Benchmark for Ba2LuTaO6 (Fm-3m)

Lattice constant a
- calculated, DFT-HSE06: 8.384 Å
- calculated, DFT-PBEsol: 8.352 Å
- calculated, DFT-r2SCAN: 8.385 Å
- measured: 8.376 Å (diffraction)